| Crystal | Space group | Method | Remark | Result | measured |
|---|---|---|---|---|---|
| cubic elpasolite MnKCs2F6 | - | vdW-DF3-opt2 | - | spin magnetic moment of Mn 3.16 μB | - |
| CrB-type NiB | - | vdW-DF3-opt2 | - | V/N 8 Å³/atom | volume 8.02 Å³/atom (diffraction) |
| Pd2TiIn | Fm-3m | PET-OMATPES (a learned potential that was trained on r2SCAN), at its own relaxed structure and not DFT's | - | E_f -0.6 eV per atom | - |
| SbSeI | Pnma | RPBE | it relaxed far from the starting structure; the highest of several in any direction | zone-centre longitudinal optic mode frequency 228 1/cm | - |